Q: What does M08-SO give for Mg$_{2}$GaSbN$_{4}$ in Pm?
A: The theoretical band gap is 4.17 eV.

Task: estimate the hybrid DFT (HSE06) result for Li$_{4}$NiN$_{2}$ in Immm (remark: not the ground state).
Answer: elastic Debye temperature 504.2 K

Q: What does DFT-PBEsol give for MnCu$_{4}$ZnAlGa in P4/mmm?
A: The volume is 12.5 Å³/atom.

Task: estimate the hybrid DFT (HSE06) result for CdZrN$_{2}$ in P3m1 (remark: without LO-TO splitting).
Answer: top optical phonon 659 cm-1

Q: What does HSE06+D3 give for C6H9BrN2S2 in C2/c?
A: The volume is 11.6 Å³/atom.
Experiment gives it a volume of 11.80 Å³/atom (291 K, diffraction).

Q: What does DFT (r2SCAN) give for CdCoF5 in Immm (no spin)?
A: The theoretical band gap is 0.84 eV.

Q: What does DFT (r2SCAN) give for AuAg$_{2}$Bi$_{4}$ in C2/m (keeping the AuAg$_{2}$Sn$_{4}$ lattice)?
A: The bulk modulus is 114 GPa.

Task: estimate the r2SCAN+D3(BJ) result for ZnSb$_{2}$Te in R3m (remark: doubtful: the gap is so narrow that the bands may be crossed or inverted).
Answer: theoretical smallest direct gap 0.402 eV